Al2Ga3P6Sc (P3m1); DFT-PBEsol; harmonic mean of the directional hole effective masses: 0.396 m_0
C6Si5Sn (P3m1), uniaxial [0001] strain of +0.8%; DFT-PBE; harmonic mean of the directional hole effective masses: 0.605 m_0; strain energy: 1.037 meV per atom; uniaxial normal stress (compression negative): 3.708 GPa
ordered In0.8Ga0.2P (Imm2), uniaxial [001] strain of -3.6%; DFT-r2SCAN; harmonic mean of the directional hole effective masses: 0.191 m_0; strain energy: 6.527 meV per atom; uniaxial normal stress (compression negative): -2.239 GPa
2H-tungsten diselenide, (0001) biaxial strain, ε = -3%; PBE+D3(BJ); harmonic mean of the directional hole effective masses: 0.567 m_0; strain energy: 28.15 meV per atom; average in-plane stress (tensile positive): -7.905 GPa; vs expt.: WSe2 (monolayer, P63/mmc): hole mass = 0.45 m_e (monolayer, temperature dependence of Shubnikov-de Haas oscillation amplitude)
BaO6PbZr2 (P4/mmm), uniaxial [110] strain of +1.5%; DFT-PBEsol (remark: doubtful); harmonic mean of the directional hole effective masses: 1.481 m_0
elpasolite cesium sodium indium chloride; DFT-PBEsol (remark: doubtful); harmonic mean of the directional hole effective masses: 1.579 m_0
ordered MgZr0.5Ti0.5O3 (P4/mmm); DFT-r2SCAN (remark: doubtful); harmonic mean of the directional hole effective masses: 1.609 m_0
Mg3PbS2Se2 (Cmmm); RPBE; harmonic mean of the directional hole effective masses: 0.542 m_0
IrSiV (F-43m); rSCAN (remark: doubtful); harmonic mean of the directional hole effective masses: 0.856 m_0
Pb3SO6 (Cmcm); vdW-DF-C09 (remark: doubtful); harmonic mean of the directional hole effective masses: 3.849 m_0
Cl4CsLa (R-3m); DFT-PBEsol (remark: doubtful); harmonic mean of the directional hole effective masses: 2.641 m_0
GaAl3As4 (Pm), +0.75% shear strain between [001] and [100]; DFT-PBE; harmonic mean of the directional hole effective masses: 0.212 m_0; strain energy: 0.132 meV per atom; tangential stress: 0.239 GPa
lithium manganese silicate (Fmm2); DFT-PBEsol (remark: doubtful); harmonic mean of the directional hole effective masses: 2.914 m_0
ordered Ge0.125Si0.875C (R3m), (0001) biaxial strain, ε = -0.8%; GFN1-xTB (tight binding); harmonic mean of the directional hole effective masses: 1.151 m_0
S3Se3Sn2Ti (P3m1), (0001) biaxial strain, ε = +1.6%; r2SCAN+rVV10; harmonic mean of the directional hole effective masses: 0.720 m_0
germanium nitride (I-43d), at a pressure of 15 GPa; DFT-r2SCAN (remark: doubtful); harmonic mean of the directional hole effective masses: 1.436 m_0
beta-NOTa (P21/c); DFT-PBEsol (remark: doubtful); harmonic mean of the directional hole effective masses: 1.191 m_0
GeSi5 (P3m1); GFN1-xTB (tight binding); harmonic mean of the directional hole effective masses: 0.281 m_0
ordered Mg0.25Zn0.75Te (Pm); DFT-PBE; harmonic mean of the directional hole effective masses: 0.243 m_0
rhombohedral aluminum carbide, uniaxial [1-100] strain of +1.2%; revPBE+D3(BJ); harmonic mean of the directional hole effective masses: 0.734 m_0
AlBN6Sc4 (P3m1); DFT-r2SCAN; harmonic mean of the directional hole effective masses: 4.692 m_0
Mo2Se3Te (P3m1), +1.2% biaxial strain in the (0001) plane; DFT (LDA) (remark: doubtful: the gap is so narrow that the bands may be inverted); harmonic mean of the directional hole effective masses: 1.004 m_0
PtS2Se2Sn (P2/m); PBE+D3(BJ) (remark: doubtful: the gap is so narrow that the bands may be inverted); harmonic mean of the directional hole effective masses: 0.270 m_0
As2Cu3K3 (R-3m), +3% equibiaxial strain in (0001), other strain components zero; DFT-r2SCAN (remark: doubtful); harmonic mean of the directional hole effective masses: 0.908 m_0
Al3As2P (Imm2); DFT (LDA); harmonic mean of the directional hole effective masses: 0.274 m_0; Voigt–Reuss–Hill shear modulus: 44.94 GPa; Young's modulus (Voigt–Reuss–Hill average): 113.3 GPa; Poisson's ratio (Voigt–Reuss–Hill average): 0.261; estimated Vickers hardness (empirical correlation): 6.786 GPa
Au2Hf2N3PRb2 (Fmm2); vdW-DF-cx; harmonic mean of the directional hole effective masses: 0.485 m_0
NaLaZr2O6 (P4/mmm), at 8 GPa; DFT-PBE (remark: doubtful); harmonic mean of the directional hole effective masses: 1.425 m_0
C40 chromium disilicide, uniaxial [0001] strain of -1.2%; DFT-PBE; harmonic mean of the directional hole effective masses: 1.087 m_0; strain energy: 2.080 meV per atom; uniaxial normal stress (compression negative): -4.564 GPa; vs expt.: unstrained CrSi2 (C40, P6222): hole mass = 3.2 m_e (density-of-states)
C7Si6Sn (R3m), +2% equibiaxial strain in (0001), other strain components zero; GFN1-xTB (tight binding); harmonic mean of the directional hole effective masses: 1.052 m_0
La4MgOS6 (P63mc), uniaxial [0001] strain of +2%; DFT-r2SCAN; harmonic mean of the directional hole effective masses: 0.823 m_0
YSc4InN6 (Cm); DFT (LDA); harmonic mean of the directional hole effective masses: 0.406 m_0
O2PbSeZr (P4mm), (100) biaxial strain, ε = +2%; AM05; harmonic mean of the directional hole effective masses: 0.624 m_0